Calculated properties

compound & space group & system & lab value & functional & remark & result \\
\hline
cubic ordered Mg0.75Hg0.25Te & P-43m, No. 215 & +1.5% strain applied along the [001] axis & - & r²SCAN+D3(BJ) & - & energy relative to the unstrained structure 0.496 meV/atom; axial stress under uniaxial loading (tensile positive) 0.353 GPa \\
tetragonal YCoAl5 & P4/mmm, No. 123 & +1% strain applied along the [100] axis & - & hybrid DFT (HSE06) & - & minimum optical phonon frequency ω_min at the Γ point (imaginary modes negative) 157.8 cm^-1 \\
orthorhombic InSb & Cmcm, No. 63 & (010)-plane biaxial strain: +3.6% & - & DFT (r2SCAN) & - & density of states N(E) averaged over approximately E_F ± 0.4 eV 0.410 states/eV per atom; energy relative to the unstrained structure 15.16 meV/atom; average of the two in-plane principal stresses (tension taken as positive) 2.187 GPa \\
LaSc3Se4O4 & C2 & - & - & DFT (r2SCAN) & - & average nearest-neighbor distance around Sc (CN = 4) 2.174 Å; average nearest-neighbor distance around La (CN = 4) 2.415 Å \\
tetragonal ordered Mg0.25Cd0.25Zn0.5 & I4/mmm, No. 139 & - & - & DFT (LDA) & - & density of states N(E) averaged over approximately E_F ± 0.2 eV 0.304 states/eV per atom \\
rhombohedral BaCuZnSn & R3m, No. 160 & - & - & hybrid DFT (HSE06) & - & minimum optical phonon frequency ω_min at the Γ point (imaginary modes negative) 58.07 cm^-1 \\
SrMgCu2Ag2 & P-3m1 & - & - & DFT (PBEsol) & - & elastic tensor component C33 74.93 GPa; elastic tensor component C44 18.37 GPa; isotropic Poisson ratio (VRH) 0.353; polycrystalline longitudinal sound velocity 3.690 km s⁻¹; shear sound speed (polycrystalline) 1.760 km s⁻¹; Debye temperature derived from elastic moduli 216.9 K \\
tetragonal PbGe3 & I-42d, No. 122 & - & - & hybrid DFT (HSE06) & - & density of states N(E) averaged over approximately E_F ± 0.4 eV 0.046 states/eV per atom \\
orthorhombic Al3P2As & Pmn21, No. 31 & - & - & GFN1-xTB (tight binding) & without LO-TO splitting & highest optical phonon frequency at Γ 423 cm^-1 \\
Ag2SrO2 & C2/c & - & - & DFT (PBEsol) & - & orientationally averaged electronic relative permittivity ε_r,∞ 6.241; mean long-wavelength refractive index 2.498 \\
L12 Ni3Sn & Pm-3m & -0.8% uniaxial strain along [001] & unstrained Ni3Sn (Pm-3m): volume 13.03 Å³/atom (diffraction) & SCAN+rVV10 & - & V/N 12.3 Å³/atom \\
Fe6IrRh2Au3 & C2/m & - & - & optB86b-vdW & - & net magnetization 1.67 μB per atom \\
rhombohedral Co3PtSi4 & R3, No. 146 & using the Co3NiSi4 cell parameters & - & DFT (r2SCAN) & - & nearest-neighbor distance averaged over all atoms 2.278 Å; Pt-site bond length averaged over the 13 nearest neighbours 2.547 Å \\
rhombohedral CdZn4Se4Te & R3m, No. 160 & (11-20)-plane biaxial strain: +1.6% & - & SevenNet-l3i5 (machine-learned potential) & - & energy relative to the unstrained structure 3.568 meV/atom; average of the two in-plane principal stresses (tension taken as positive) 1.371 GPa \\
monoclinic ordered PtSi0.75Ge0.25 & Pm, No. 6 & -3% strain applied along the [001] axis & - & r²SCAN+rVV10 & - & calculated band gap 0.00 eV \\
tetragonal BaMgPtGe2 & I-4m2, No. 119 & - & - & PET-OMat-S (machine-learned potential) & - & incompressibility 61 GPa \\
rhombohedral Cu2InSbO6 & R3, No. 146 & - & - & DFT (r2SCAN) & - & formation energy -1.24 eV/atom \\
rhombohedral SrNiCuSi & R3m, No. 160 & using the SrNiCuGa cell parameters & - & DFT (r2SCAN) & - & calculated band gap 0.00 eV \\
tetragonal MgHgSn2As4 & I-4, No. 82 & - & - & DFT (r2SCAN) & doubtful & lattice thermal conductivity κ_L along c at 300 K 2.553 W/(m K) \\
trigonal LaMnSbO6 & P312, No. 149 & (10-10)-plane biaxial strain: -1% & - & DFT (LDA) & - & calculated band gap 1.50 eV \\
Pt2Ga2Al & P-3m1 & on the lattice of Ni2Ga2Al & - & GAM & - & density of states N(E) averaged over approximately E_F ± 0.2 eV 0.156 states/eV per atom \\
cubic TiHfNbIr & F-43m, No. 216 & - & - & DFT (r2SCAN) & - & resistivity ρ at 300 K 21.5 μΩ cm \\
In4AlNSb4 & R3m & - & - & optB88-vdW & doubtful: it includes the strain energy of another functional's geometry & formation energy 0.09 eV/atom \\
cubic RhSn2 & Fm-3m, No. 225 & - & RhSn2 (I4/mcm): volume 19.37 Å³/atom (diffraction) & vdW-DF-cx & - & V/N 21.2 Å³/atom \\